According to LDA, Mg<sub>2</sub>BrI<sub>3</sub> [Pm, monoclinic] (+1.5% uniaxial strain along [010]) has a cell volume per atom of 31 A^3/atom.
According to r²SCAN, wurtzstannite CdCu<sub>2</sub>GeS<sub>4</sub> has a cell volume per atom of 20 A^3/atom. Experiment gives it a volume of 19.85 Å³/atom (diffraction).
At the r²SCAN level, PbSe [R-3m] shows a cell volume per atom of 29 A^3/atom. Experimentally, PbSe (Fm-3m) has a volume of 28.45 Å³/atom (120 K, diffraction).
At the GGA-PBEsol level, Pt<sub>6</sub>Si<sub>3</sub>Ge [C2/m, monoclinic] shows a cell volume per atom of 15 A^3/atom.
At the GGA-PBEsol level, MoPt2-type VPt2 [Immm] (-1.5% biaxial strain in the (010) plane) shows a cell volume per atom of 14 A^3/atom. Experimentally, unstrained VPt2 (Immm) has a volume of 14.39 Å³/atom (diffraction).
According to HSE, YScO<sub>2</sub> [R-3m, rhombohedral] has a cell volume per atom of 16 A^3/atom.
According to rSCAN, AlNb<sub>2</sub>Sb<sub>3</sub> [P-4m2, tetragonal] has a cell volume per atom of 20 A^3/atom.
At the MACE-MPA-0 (machine-learned potential) level, AuAgNa<sub>2</sub>Te<sub>2</sub> [P-6m2, hexagonal] shows a cell volume per atom of 28 A^3/atom.